Relaxed structures from a DFT study of Be on Sr's site in SrTiO3 (Pm-3m)

They can include metastable forms and reference structures, such as a clean host or a free molecule. Learned potentials proposed many of the starting structures, and made any amorphous part.

A periodic cell (1 Be, 36 O, 11 Sr and 12 Ti atoms), relaxed in r2SCAN with forces of up to 0.14 eV/Å left:
60
Lattice="3.9067 7.8133 3.9067 3.9067 3.9067 -7.8133 -3.9067 7.8133 -3.9067" pbc="T T T"
Ti 1.89 13.653 -9.814
Sr 3.831 15.675 -7.862
O 2.353 5.652 -7.791
O 1.868 9.8 -7.799
Sr -0.023 11.687 -7.829
O 2.153 13.665 -7.772
O -1.868 9.73 -7.747
O 3.956 9.944 -5.957
Ti 5.702 13.797 -5.979
Ti 1.97 5.802 -5.866
O 2.096 7.807 -5.927
Ti -1.92 9.729 -5.853
Ti 1.981 9.752 -5.917
Ti 1.891 13.658 -5.891
O 3.922 17.597 -5.894
O 5.769 7.829 -5.83
O 1.861 11.714 -5.825
O 2.068 15.603 -5.821
O 5.787 15.605 -5.773
O 1.862 3.883 -5.731
O 0.016 9.667 -5.729
O 3.937 13.535 -5.651
O 3.947 5.808 -5.591
O -1.757 5.751 -3.889
O 1.815 5.888 -3.89
Sr -0.038 7.793 -3.932
Sr 3.891 7.8 -3.913
O 2.099 9.725 -3.91
O 5.721 9.702 -3.869
O -2.043 9.815 -3.866
Sr -0.011 11.723 -3.933
Sr 3.918 11.694 -3.882
O 1.843 13.675 -3.885
Sr 3.86 15.66 -3.902
O 3.91 5.934 -2.072
O 0.028 9.877 -2.069
O 3.992 13.753 -2.144
Ti -2.027 5.941 -2.035
Ti 1.893 5.86 -1.975
Ti 1.924 9.773 -2.031
Ti 5.845 9.77 -2.002
O 2.12 11.689 -1.955
Ti 1.907 13.678 -1.968
O 2.018 3.893 -1.939
O -1.802 7.812 -1.925
O 1.87 7.807 -1.921
O 0.039 13.47 -1.885
O 1.928 15.592 -1.911
O 0.008 5.765 -1.814
O 3.924 9.655 -1.809
Sr -0.038 7.794 -0.059
Sr 0.005 3.912 -0.013
O 2.077 5.895 0.038
Sr 3.914 7.802 -0.028
O 1.813 9.765 0.025
Sr 3.923 11.689 -0.013
Ti 1.983 5.85 1.954
O 3.901 9.72 1.967
O 2.301 7.821 2.123
Be 3.287 8.674 3.016

A periodic cell (1 Be, 36 O, 11 Sr and 12 Ti atoms, charge +2), relaxed in r2SCAN with forces of up to 0.23 eV/Å left:
60
Lattice="3.9067 7.8133 3.9067 3.9067 3.9067 -7.8133 -3.9067 7.8133 -3.9067" pbc="T T T"
O 0.386 12.561 -10.509
Ti 1.877 9.697 -9.811
O 1.975 7.783 -9.668
O -0.009 9.694 -9.614
O 2.09 9.903 -7.875
O 1.756 13.602 -7.902
Sr -0.031 11.686 -7.813
Sr 3.896 11.723 -7.807
Sr 3.849 15.691 -7.792
O 2.193 5.754 -7.675
O 0.057 9.69 -6.028
O 2.193 7.807 -5.91
O 5.614 7.79 -5.876
Ti 1.956 9.79 -5.906
O 1.891 11.724 -5.857
O 3.976 13.545 -5.878
Ti 5.809 13.7 -5.91
O 2.037 15.56 -5.862
Ti 1.809 5.876 -5.795
O 0.029 5.976 -5.789
O -1.952 7.779 -5.822
Ti -1.936 9.768 -5.791
O 3.957 9.998 -5.789
Ti 1.873 13.684 -5.832
Ti 5.856 9.854 -5.746
Be 7.302 12.618 -4.313
O 2.192 5.892 -3.954
Sr 0.065 11.783 -3.956
Sr 0 3.902 -3.894
Sr -0.021 7.867 -3.92
O 5.869 9.64 -3.866
O 1.865 9.761 -3.914
O -1.576 9.92 -3.937
Sr 3.884 11.745 -3.877
O 2.032 13.652 -3.89
Sr 3.795 15.637 -3.896
Sr 3.908 7.864 -3.841
O -2.265 7.907 -2.29
O -0.05 5.996 -2.071
O 1.911 3.954 -1.995
O 1.901 7.833 -1.977
O 3.906 9.648 -1.999
Ti 2.021 9.789 -2.01
Ti -1.83 9.884 -1.991
O 2.073 11.676 -1.953
O -0.011 13.45 -2.041
Ti 1.929 5.915 -1.912
Ti 5.871 9.827 -1.927
Ti 1.827 13.71 -1.893
O 3.896 5.916 -1.826
O -0.009 9.785 -1.764
O 5.704 11.695 -1.837
O 0.076 1.896 -1.587
Sr 0.012 4.036 -0.043
O 1.876 5.977 0.029
Sr 3.926 7.818 0.039
O 5.736 9.715 0.044
O 1.92 13.477 0.002
O 2.119 9.702 0.093
O 2.335 7.844 2.317

A periodic cell (1 Be, 36 O, 11 Sr and 12 Ti atoms, charge +2), relaxed in HSE06 with forces of up to 0.15 eV/Å left:
60
Lattice="3.9067 7.8133 3.9067 3.9067 3.9067 -7.8133 -3.9067 7.8133 -3.9067" pbc="T T T"
O 0.462 12.575 -10.459
Ti 1.865 9.67 -9.817
O 1.976 7.785 -9.681
O -0.003 9.685 -9.636
O 2.077 9.883 -7.871
O 1.784 13.598 -7.918
Sr -0.041 11.711 -7.814
Sr 3.877 11.729 -7.804
Sr 3.849 15.682 -7.795
O 2.223 5.761 -7.668
O 0.078 9.69 -6.025
O 2.169 7.798 -5.901
O 5.651 7.771 -5.895
Ti 1.922 9.823 -5.925
O 1.912 11.704 -5.86
O 3.989 13.553 -5.857
Ti 5.792 13.694 -5.917
O 2.025 15.53 -5.868
Ti 1.794 5.911 -5.798
O 0.033 5.954 -5.814
Ti -1.941 9.817 -5.762
O 3.994 9.98 -5.807
O -0.002 13.696 -5.771
Ti 1.847 13.704 -5.805
Ti 5.847 9.864 -5.693
O 6.21 11.756 -5.498
Be 7.288 12.653 -4.318
O 2.172 5.864 -3.984
O -1.562 9.906 -3.964
Sr 0.008 3.919 -3.896
Sr -0.022 7.87 -3.912
O 5.861 9.62 -3.876
O 1.891 9.765 -3.908
Sr 0.037 11.806 -3.933
Sr 3.866 11.756 -3.879
O 2.007 13.642 -3.899
Sr 3.772 15.647 -3.892
Sr 3.894 7.86 -3.847
O -2.245 7.916 -2.284
O -0.043 5.981 -2.054
O 1.909 3.92 -2
O 1.923 7.808 -1.992
O 3.899 9.655 -1.991
Ti 2.029 9.813 -2.037
Ti -1.818 9.875 -1.969
O 0 13.48 -2.024
Ti 1.904 5.945 -1.874
Ti 5.863 9.852 -1.904
O 2.053 11.658 -1.938
O 5.713 11.667 -1.869
Ti 1.807 13.748 -1.878
O 1.965 15.579 -1.929
O 0 9.758 -1.789
O 0.089 1.876 -1.58
Sr -0.002 4.045 -0.021
O 1.897 5.964 -0.005
Sr 3.92 7.838 0.047
O 5.753 9.707 0.019
O 1.929 13.495 0.005
O 2.103 9.69 0.11

A periodic cell (1 Be, 36 O, 11 Sr and 12 Ti atoms), relaxed in HSE06 with forces of up to 0.16 eV/Å left:
60
Lattice="3.9067 7.8133 3.9067 3.9067 3.9067 -7.8133 -3.9067 7.8133 -3.9067" pbc="T T T"
Ti 1.88 13.653 -9.829
O 1.937 7.786 -9.686
O 0.033 9.749 -9.742
Sr 3.813 15.679 -7.889
O 2.279 5.645 -7.796
O 1.916 9.798 -7.785
Sr -0.041 11.703 -7.839
O 2.11 13.671 -7.757
O -1.917 9.732 -7.722
O 0.109 5.9 -5.996
Ti 5.706 13.815 -5.994
Ti 1.953 5.795 -5.871
O 2.073 7.808 -5.918
Ti -1.923 9.726 -5.874
Ti 1.965 9.754 -5.943
O 3.956 9.905 -5.919
Ti 1.881 13.664 -5.902
O -1.894 7.774 -5.827
O 5.81 7.843 -5.819
O 0.017 9.704 -5.774
O 1.901 11.712 -5.82
O 2.044 15.601 -5.804
O 1.902 3.875 -5.72
O 3.95 13.577 -5.706
O 3.973 5.846 -5.642
O -1.789 5.765 -3.877
O 1.879 5.882 -3.891
Sr -0.029 7.804 -3.948
Sr 3.873 7.8 -3.918
O 2.057 9.723 -3.895
O 5.762 9.692 -3.854
Sr -0.014 11.717 -3.946
Sr 3.895 11.709 -3.919
O 1.9 13.665 -3.872
Sr 3.84 15.652 -3.908
O -1.943 9.824 -3.849
Ti -2.042 5.945 -2.052
Ti 1.867 5.865 -1.978
O 3.925 5.898 -2.018
Ti 1.916 9.783 -2.044
Ti 5.822 9.771 -2.023
O 0.051 9.851 -1.998
Ti 1.88 13.688 -1.988
O 1.983 3.89 -1.926
O -1.824 7.806 -1.914
O 1.913 7.801 -1.918
O 2.101 11.691 -1.947
O 0.05 13.513 -1.909
O 0.028 5.797 -1.846
O 3.939 9.68 -1.842
Sr -0.049 7.806 -0.07
Sr -0.008 3.89 -0.03
O 2.046 5.9 0.048
Sr 3.896 7.816 -0.032
O 1.893 9.762 0.036
Sr 3.918 11.713 -0.049
Ti 1.952 5.844 1.929
O 2.236 7.811 2.13
O 3.912 9.647 2.057
Be 3.192 8.64 3.044

A periodic cell (1 Be, 36 O, 11 Sr and 12 Ti atoms, charge +2), relaxed in DD-RSH-CAM with forces of up to 0.15 eV/Å left:
60
Lattice="3.9067 7.8133 3.9067 3.9067 3.9067 -7.8133 -3.9067 7.8133 -3.9067" pbc="T T T"
O 0.511 12.583 -10.39
Ti 1.867 9.659 -9.815
O 1.997 7.786 -9.688
O -0.003 9.67 -9.648
Be 3.381 4.862 -8.233
O 2.064 9.863 -7.865
O 1.809 13.615 -7.909
Sr -0.037 11.714 -7.817
Sr 3.875 11.717 -7.8
Sr 3.838 15.688 -7.796
O 2.251 5.756 -7.659
O 0.072 9.709 -6.01
O 2.14 7.789 -5.896
O 5.679 7.776 -5.891
Ti 1.923 9.821 -5.923
O 1.928 11.704 -5.866
Ti 5.784 13.692 -5.926
O 1.994 15.54 -5.865
O 0.025 5.93 -5.841
Ti 1.781 5.904 -5.802
Ti -1.932 9.815 -5.76
O 3.984 9.947 -5.82
O 3.985 13.583 -5.849
O -0.004 13.674 -5.794
Ti 1.847 13.705 -5.814
Ti 5.845 9.863 -5.702
O 6.16 11.763 -5.528
O 2.144 5.862 -3.988
O -1.569 9.902 -3.956
Sr 0.009 3.915 -3.913
Sr -0.025 7.864 -3.911
O 5.851 9.634 -3.879
O 1.905 9.765 -3.905
Sr 0.034 11.808 -3.93
Sr 3.852 11.752 -3.889
O 1.983 13.643 -3.909
Sr 3.757 15.66 -3.89
Sr 3.892 7.866 -3.84
O -2.211 7.911 -2.23
O 1.895 3.915 -1.992
O -0.042 5.979 -2.039
O 1.938 7.808 -1.994
O 3.897 9.679 -1.988
Ti 2.017 9.811 -2.035
Ti -1.806 9.876 -1.97
O -0.005 13.512 -2.015
Ti 1.91 5.944 -1.885
Ti 5.86 9.854 -1.905
O 2.028 11.659 -1.944
O 5.734 11.671 -1.865
Ti 1.815 13.743 -1.879
O 1.988 15.575 -1.938
O 0.011 9.741 -1.795
O 0.091 1.849 -1.579
Sr 0.001 4.05 -0.016
O 1.907 5.955 -0.017
Sr 3.918 7.843 0.036
O 5.758 9.712 0.024
O 1.939 13.503 0.005
O 2.094 9.697 0.111

A periodic cell (1 Be, 36 O, 11 Sr and 12 Ti atoms), relaxed in DD-RSH-CAM with forces of up to 0.18 eV/Å left:
60
Lattice="3.9067 7.8133 3.9067 3.9067 3.9067 -7.8133 -3.9067 7.8133 -3.9067" pbc="T T T"
O 1.973 7.79 -9.704
O 0.033 9.718 -9.706
Sr 3.812 15.685 -7.898
O 2.223 5.652 -7.799
O 1.956 9.79 -7.787
Sr -0.033 11.702 -7.835
O 2.065 13.677 -7.758
O -1.955 9.735 -7.716
O 0.112 5.865 -5.953
Ti 5.709 13.828 -6.007
Ti 1.962 5.796 -5.86
O -1.855 7.771 -5.85
O 2.045 7.804 -5.915
Ti -1.923 9.722 -5.862
Ti 1.966 9.755 -5.94
O 3.957 9.869 -5.888
O 0.015 13.68 -5.884
Ti 1.877 13.667 -5.897
O 5.846 7.841 -5.827
O 0.021 9.73 -5.813
O 1.937 11.713 -5.827
O 3.947 13.619 -5.757
O 2.004 15.6 -5.798
O 1.932 3.87 -5.724
O 3.973 5.866 -5.69
Sr -0.027 7.804 -3.953
O -1.825 5.776 -3.877
O 1.919 5.867 -3.886
Sr 3.882 7.797 -3.92
O 2.022 9.727 -3.898
O 5.797 9.686 -3.853
Sr -0.012 11.712 -3.942
Sr 3.889 11.722 -3.925
O 1.936 13.659 -3.874
Sr 3.833 15.655 -3.903
O -1.891 9.818 -3.847
Ti -2.041 5.946 -2.048
Ti 1.877 5.864 -1.967
Ti -2.015 9.742 -2.014
O 0.054 9.818 -1.956
Ti 1.922 9.78 -2.044
Ti 5.83 9.768 -2.018
O 2.062 11.69 -1.952
Ti 1.888 13.689 -1.984
O 1.947 3.886 -1.918
O 0.03 5.832 -1.878
O -1.849 7.805 -1.9
O 1.939 7.8 -1.929
O 3.938 9.711 -1.885
O 0.052 13.546 -1.941
O 0.007 1.79 -1.798
Sr -0.056 7.806 -0.072
Sr 3.919 11.739 -0.076
Sr -0.004 3.89 -0.027
Sr 3.895 7.823 -0.035
O 1.941 9.761 0.033
O 2.012 5.908 0.051
Ti 1.954 5.838 1.936
O 2.187 7.815 2.139
Be 3.131 8.632 3.063

A periodic cell (36 O, 12 Sr and 12 Ti atoms), relaxed in DD-RSH-CAM with forces of up to 0.22 eV/Å left:
60
Lattice="3.9067 7.8133 3.9067 3.9067 3.9067 -7.8133 -3.9067 7.8133 -3.9067" pbc="T T T"
O 0.02 9.789 -9.779
O 1.956 7.81 -9.745
O 1.997 5.859 -7.792
O -1.911 9.762 -7.798
O 1.942 9.774 -7.797
Sr -0.025 11.728 -7.84
O 1.998 13.672 -7.794
O 0.023 5.88 -5.872
Ti 1.921 5.867 -5.902
O 1.992 7.82 -5.854
Ti -1.985 9.781 -5.899
Ti 1.926 9.774 -5.906
O 3.927 9.79 -5.875
O 0.027 13.698 -5.874
Ti 1.914 13.679 -5.894
O 1.997 15.63 -5.851
O 1.954 3.913 -5.84
O 3.927 5.849 -5.823
O -1.953 7.817 -5.84
O 5.854 7.818 -5.847
O 0.021 9.752 -5.824
O 1.955 11.725 -5.84
O 3.936 13.657 -5.826
O -1.911 5.854 -3.893
O 1.95 5.87 -3.892
Sr -0.023 7.823 -3.939
Sr 3.886 7.824 -3.934
O -1.958 9.78 -3.894
O 1.993 9.766 -3.885
O 5.848 9.778 -3.894
Sr -0.021 11.732 -3.936
Sr 3.881 11.737 -3.942
O 1.946 13.683 -3.893
Sr 3.878 15.63 -3.937
O 0.026 1.978 -1.964
Ti -1.986 5.875 -1.995
Ti 1.915 5.876 -1.991
Ti -1.984 9.784 -1.988
O 0.025 9.79 -1.963
Ti 1.925 9.781 -2.001
Ti 5.824 9.775 -1.992
Ti 1.921 13.69 -1.995
O 1.991 3.91 -1.946
O 0.024 5.842 -1.922
O -1.917 7.813 -1.949
O 1.953 7.814 -1.931
O 3.927 9.752 -1.919
O 1.995 11.719 -1.942
O 0.019 13.659 -1.923
Sr -0.024 3.917 -0.031
O 1.991 5.857 0.016
Sr -0.029 7.828 -0.035
Sr 3.881 7.831 -0.033
O 1.947 9.775 0.025
Sr -0.032 11.736 -0.037
Sr 3.886 11.729 -0.035
Ti 1.928 5.883 1.918
Ti 1.915 9.786 1.908
O 1.991 7.81 1.96
Sr 3.883 7.828 3.874
